Computed values

According to TM, the (1 0 0) surface plane of BaPdCuSb2 [No. 129] (4.7 Å thick) (remark: doubtful) has a D(E) averaged from about 0.2 eV below to about 0.2 eV above EF of 0.430 states/eV per atom.

According to optB88-vdW, the (1 1 0) surface plane of Pt3PdNi4 [No. 99] (9.5 Å thick) (remark: doubtful: it includes the strain energy of another functional's geometry) has a surface energy per unit area of 2.3 J m-2.

At the r²SCAN level, Ga substituting for Ge (site 1 of 3) in Ti5Pt3Ni2Ge5 [C2] (1 in 10) shows a substitutional energy of 0.7 eV.

At the HSE06 level, Al substituting for Zn (site 3 of 4) in Mg3Zn4Se7 [R3m] (8.33% Al) shows a calculated gap between the highest occupied and lowest unoccupied levels of 0.000 eV.

According to PBEsol, the (100) surface of SrScAs [I4/mmm] (8.7 Å film) has a workfunction of 3.1 eV.

At the PBEsol level, Si incorporated on the Al sublattice (Si(Al)) in Sr2FeAlO6 [No. 123] (1 out of 4) (remark: doubtful) shows a D(E) averaged from about 0.4 eV below to about 0.4 eV above EF of 0.266 states/eV per atom, a DOS spin polarization near EF of -7.02 % and a total magnetic moment per cell of 13.37 μ_B.

At the LDA level, Ag incorporated on the In sublattice (Ag(In)) in Zr3ZnIn2 [No. 123] (1 out of 18) shows a D(E) averaged from about 0.4 eV below to about 0.4 eV above EF of 0.799 states/eV per atom.

At the r²SCAN level, S incorporated on the Te sublattice (S(Te)) (next to 3 Hf) in Hf2TaSe4Te2 [No. 156] (1 out of 8) shows a D(E) averaged from about 0.4 eV below to about 0.4 eV above EF of 0.294 states/eV per atom.

According to r²SCAN, a neutral vacancy on the N sublattice (V(N)) (site 4 of 5) in Zr8C3N5 [No. 8] (48 atoms/cell) (remark: doubtful) has a D(E) averaged from about 0.4 eV below to about 0.4 eV above EF of 0.252 states/eV per atom.

At the r²SCAN level, a neutral Ni vacancy (6-fold site) in Ti6Ni7 [R-3m] (52-atom cell) shows a D(E) averaged from about 0.4 eV below to about 0.4 eV above EF of 1.075 states/eV per atom.

At the PBEsol level, In substituting for Si in Y2Pt4Ga3Si [P-4m2] (1 in 4) shows a D(E) averaged from about 0.4 eV below to about 0.4 eV above EF of 0.471 states/eV per atom.

According to r²SCAN, a neutral Fe vacancy in FeIrRhPd [P4mm] (32-atom cell) has a mean outward relaxation of the nearest neighbours around the defect of -0.033 Å and a largest host-atom relaxation distance of 0.081 Å.

At the r²SCAN level, Co3Si2 [No. 164] (remark: doubtful: it includes the strain energy of another functional's geometry) shows a ΔEf of -0.3 eV/atom.

According to r²SCAN, Ba4ZrTaRu2O12 [No. 166] has a mass density of 7.051 g/cm^3, an average nearest-neighbour interatomic distance of 2.175 Å, a lattice parameter a of 5.880 Å, a lattice constant c of 28.68 Å, a mean nearest-neighbour (NN) distance of ruthenium for a coordination number of 6 of 2.033 Å and a mean nearest-neighbour (NN) distance of tantalum for a coordination number of 6 of 2.011 Å.

According to r2SCAN+rVV10, a neutral In vacancy (site 6 of 7) in In7AlP6As2 [R3m] (48-atom cell, from the pure elements) (remark: doubtful: it includes the strain energy of another functional's geometry) has a formation enthalpy of 3.6 eV.

According to HSE06, Ge incorporated on the Si sublattice (Ge(Si)) in chalcopyrite magnesium silicon arsenide (1 out of 16) has a calculated largest spacing between adjacent energy levels near the Fermi level of 1.862 eV and a calculated gap between the highest occupied and lowest unoccupied levels of 1.862 eV. Measurements on undoped MgSiAs2 (I-42d) find a band gap of 1.83 eV.

At the HSE06 level, C incorporated on the N sublattice (C(N)) (next to 3 Nb and 3 Zr) in HfZrNb2N4 [No. 187] (1 out of 16) shows a D(E) averaged from about 0.4 eV below to about 0.4 eV above EF of 0.307 states/eV per atom.

At the optB88-vdW level, Sc2PSb [No. 12] shows a D(E) averaged from about 0.4 eV below to about 0.4 eV above EF of 0.264 states/eV per atom.

According to PBEsol+DMFT, Cd incorporated on the Pd sublattice (Cd(Pd)) in CsCl-type MnPd (1 out of 16) (remark: not the ground state) has a long-time d-shell moment in the paramagnet (maximum over sites) of 3.973 μ_B and a maximum instantaneous local moment of a d shell of 4.049 μ_B.

According to PET-OMAD-S (machine-learned potential), the (1 1 0) surface plane of TiV2Ru [No. 216] (8.5 Å thick) has a surface energy per unit area of 2.5 J m-2.

According to LDA, Ca incorporated on the Mg sublattice (Ca(Mg)) in chalcopyrite magnesium silicon diphosphide (1 out of 10) (remark: doubtful: it includes the strain energy of another functional's geometry) has a substitutional energy of -0.4 eV.

At the r2SCAN+SOC level, the (11-20) surface plane of ZrTa3Al2C2 [No. 156] (4.7 Å thick) shows a D(E) averaged from about 0.2 eV below to about 0.2 eV above EF of 0.550 states/eV per atom.

At the r²SCAN level, the (11-20) surface of CoCu2 [P-6m2] (6.2 Å film) shows a D(E) averaged from about 0.2 eV below to about 0.2 eV above EF of 0.483 states/eV per atom, a DOS spin polarization near EF of -45.67 % and a highest spin moment of any atom of 2.088 μ_B.

According to HISS, the (0 0 1) surface plane of NaAg2Cl3 [No. 139] (16.4 Å thick) has an electron affinity (EA) of 3.4 eV.

According to r2SCAN+SOC, a neutral Nb-on-Pd antisite (Nb(Pd)) in NbRhPtPd [No. 119] (32 atoms/cell) has a D(E) averaged from about 0.4 eV below to about 0.4 eV above EF of 0.588 states/eV per atom.

According to MACE-MPA-0 (machine-learned potential), La4AgPdNi6As8 [No. 121] has an atomic volume of 18 A^3/atom.

At the r2SCAN+SOC level, the (0 0 1) surface plane of GaO (gallium(II) oxide) [No. 92] (9.0 Å thick) shows a workfunction of 5.4 eV.

According to HSE06, the (100) surface of YFe4Si2 [P42/mnm] (10.5 Å film) (remark: doubtful) has a workfunction of 4.5 eV.

At the OFR2 level, Cd3SSe2 [No. 9] shows a calculated minimum vertical band gap of 0.813 eV.

According to BEEF-vdW, the (1 0 0) surface plane of FeCo2Pt [No. 119] (7.2 Å thick) has a D(E) averaged from about 0.2 eV below to about 0.2 eV above EF of 1.067 states/eV per atom, a DOS spin polarization near EF of -66.60 % and a highest spin moment of any atom of 3.010 μ_B.

At the r²SCAN level, Rb2SrCr2O8 [No. 166] shows a calculated band gap of 3.2 eV.

At the r2SCAN+D3(BJ)-ATM level, YCuIn [No. 189] (remark: doubtful) shows a D(E) averaged from about 0.2 eV below to about 0.2 eV above EF of 0.408 states/eV per atom.